formula; space group; system; functional; remark; result; experimental value
Ta2MoReS8 (tantalum molybdenum rhenium sulfide); Cm; +2.4% biaxial strain parallel to (100), zero out-of-plane strain; r2SCAN+D3(BJ); -; "mean nearest-neighbour (NN) spacing 2.430 Å; minimum distance from S to its nearest neighbors 2.395 Å; d_max from S to its first coordination shell 2.485 Å"; -
TaNbRu5Pt; Pmm2; -3% biaxial strain in the (001) plane; PBE; -; cell volume per atom 14.5 Å³/atom; -
Ta3AlC2; P63/mmc; -3% uniaxial strain along [0001]; LDA; -; mean transverse normal strain 0.852 %; -
Mn; Im-3m; -; PBEsol; not the ground state; "elastic stiffness constant C12 257.0 GPa; elastic stiffness constant C44 144.2 GPa; max. atomic spin moment m_s 0.687 μB; polycrystalline Poisson's ratio ν (Hill average) 0.399"; "Mn (I-43m): Poisson's ratio 0.24 (polycrystal, derived from measured elastic moduli); Mn (α): ordered moment 1.9 μB (for Mn, site I)"
Sb2Se2Te; R-3m; +2% biaxial strain parallel to (0001), zero out-of-plane strain; PBE+D3(BJ); -; lowest zone-center optical phonon frequency (negative if imaginary) 54.45 1/cm; -
WMoTe4 (tungsten molybdenum telluride); P-6m2; -; rev-vdW-DF2; -; average electron effective mass 0.46 m₀; -
Al3P2As; P3m1; -; PBE; -; "lowest zone-center optical phonon frequency (negative if imaginary) 78.73 1/cm; orientationally averaged electronic relative permittivity ε_r,∞ 8.538; direction-averaged n(0) 2.922; refractive index difference n_e − n_o 0.000"; -
Nb-W-Mo compound Nb2WMo; Cmm2; -; PET-MAD-S 1.6 (machine-learned potential); -; "modulus of rigidity (Hill average) 64.37 GPa; E_Hill 169.5 GPa; polycrystalline Poisson's ratio ν (Hill average) 0.317; longitudinal sound velocity v_l (polycrystalline) 4.591 km/s; aggregate shear-wave velocity V_S 2.377 km/s; Debye temperature from elastic constants 308.3 K"; -
W5S6Se4; Cm; -; PET-OMat-S+D3(BJ) (machine-learned potential); without LO-TO splitting; highest Γ-point phonon frequency 415 1/cm; -
YBiO2Te; I4mm; uniaxial [100] strain of +2.4%; LDA; -; calculated VBM–CBM gap 0.55 eV; -
Ni-Al compound NiAl; R-3m; -; PET-OMat-S (machine-learned potential); -; cell volume per atom 12.6 Å³/atom; NiAl (Pm-3m): volume 11.96 Å³/atom (diffraction)
KPdF3; Pm-3m; -; PBEsol; -; "longitudinal sound velocity v_l (polycrystalline) 4.876 km/s; aggregate shear-wave velocity V_S 2.130 km/s; Debye temperature from elastic constants 289.7 K"; -
SnGeTe2; Pmn2_1; -0.75% isotropic strain within the (010) plane; rVV10; -; "a 4.364 Å; b-axis length 12.30 Å; c-axis lattice parameter 4.717 Å; density 5.859 g cm⁻³; mean nearest-neighbour (NN) spacing 2.917 Å; minimum distance from Te to its nearest neighbors 2.810 Å"; -
TiSiC2; P-4m2; -; PBEsol; -; "a 3.178 Å; c-axis lattice parameter 4.607 Å; density 3.568 g cm⁻³; mean nearest-neighbour (NN) spacing 1.937 Å"; -
trigonal Te; P3_121; under uniaxial strain of +2.4% in the [1-100] direction, other dimensions fixed; PBEsol; -; "mean nearest-neighbour (NN) spacing 2.895 Å; minimum distance from Te to its nearest neighbors 2.892 Å; d_max from Te to its first coordination shell 2.901 Å"; -
CrWGe2Si2; Amm2; +2% isotropic strain within the (001) plane; PBE; doubtful; density of electronic states g(E) within roughly 0.2 eV on either side of the Fermi level 0.175 states/eV per atom; -